DFT results

Crystal & Space group & System & Theory & Remark & Result & experimental value \\
\hline
4H-zinc sulfide & - & - & DFT (PBEsol) & - & mean atomic volume 19.4 A^3/atom & volume = 19.81 Å³/atom (4-layer polytype, diffraction) \\
CuInF4 & No. 65 & - & SevenNet-l3i5 (machine-learned potential) & without LO-TO splitting & top zone-centre optical mode 366 1/cm & - \\
WCrO6 & - & sheet & revTPSS & doubtful & E_vac − E_CBM 7.99 eV & - \\
Mn5Si3 & No. 193 & +2% uniaxial strain along [11-20] & DFT (PBEsol) & - & mean atomic volume 11.1 A^3/atom & unstrained Mn5Si3 (P63/mcm): volume = 12.38 Å³/atom (diffraction) \\